Simulation summary

When Ga$_3$Al$_2$Sb$_5$ (R3m) is calculated with GGA-PBE, the volume is 30 Å³ per atom. We ran GGA-PBE on monoclinic Ni$_4$B$_3$ (-2% equibiaxial strain in (001)) and found that its volume is 8 Å³ per atom. As measured, unstrained Ni4B3 (C2/c) has a volume of 8.52 Å³/atom (diffraction). We ran LDA on CaMgGe (F$\bar{4}$3m) and found that its volume is 24 Å³ per atom. When WAs (I4$_1$md) is calculated with rev-vdW-DF2, the volume is 17 Å³ per atom.